DFT results

At the r2SCAN shifted to the HSE06 gap level, monoclinic KNa2PO2S2 (C2) shows a refractive index at long wavelengths of 1.75, an electronic permittivity of 3.08, a refractive index at 589 nm of 1.79, a birefringence at long wavelengths of 0.135, a birefringence at 589 nm of 0.152 and a Abbe number of 32.
At the r2SCAN shifted to the HSE06 gap level, KSbO3 (R-3) shows a refractive index at long wavelengths of 1.74, an electronic permittivity of 3.02, a refractive index at 589 nm of 1.76, a birefringence at long wavelengths of 0.036, a birefringence at 589 nm of 0.040 and a Abbe number of 42.
At the r2SCAN+U+rVV10 shifted to the HSE06 gap level, CsYVBr6 (P312) shows a refractive index at long wavelengths of 1.73, an electronic permittivity of 3.01, a refractive index at 589 nm of 1.77, a birefringence at long wavelengths of 0.013, a birefringence at 589 nm of 0.017 and a Abbe number of 31.
According to r2SCAN+rVV10 shifted to the HSE06 gap, triclinic C15H11AgCl3N5O3 (P-1) has a refractive index at long wavelengths of 1.85, an electronic permittivity of 3.41, a refractive index at 589 nm of 1.91, a birefringence at long wavelengths of 0.329, a birefringence at 589 nm of 0.381 and a Abbe number of 16.
According to r2SCAN shifted to the HSE06 gap, cubic perovskite CsCaF3 (Pm-3m) has a refractive index at long wavelengths of 1.51, an electronic permittivity of 2.27, a refractive index at 589 nm of 1.51, a Abbe number of 89, an onset of direct absorption at 1 per μm of 9.25 eV and a calculated onset above band gap of 0.01 eV.
At the r2SCAN+U shifted to the HSE06 gap level, 2H-CuFeO2 (P63/mmc) shows a refractive index at long wavelengths of 2.58, an electronic permittivity of 6.64, a refractive index at 589 nm of 3.60, a birefringence at long wavelengths of 0.108, a birefringence at 589 nm of 0.364 and an onset of direct absorption at 1 per μm of 1.98 eV.
At the r2SCAN shifted to the HSE06 gap level, monoclinic CuPd2O5 (C2/c) shows a refractive index at long wavelengths of 3.40, an electronic permittivity of 11.6, a refractive index at 589 nm of 4.35, a birefringence at long wavelengths of 0.312, a birefringence at 589 nm of 0.629 and an onset of direct absorption at 1 per μm of 1.73 eV.
According to r2SCAN+rVV10 shifted to the HSE06 gap, N2O (Pnma) has a refractive index at long wavelengths of 1.62, an electronic permittivity of 2.63, a refractive index at 589 nm of 1.65, a birefringence at long wavelengths of 0.751, a birefringence at 589 nm of 0.792 and an onset of direct absorption at 1 per μm of 7.69 eV. As measured, N2O (Pa-3) has a refractive index of 1.424 (film, at 670 nm, 70 K, two-angle laser interferometry).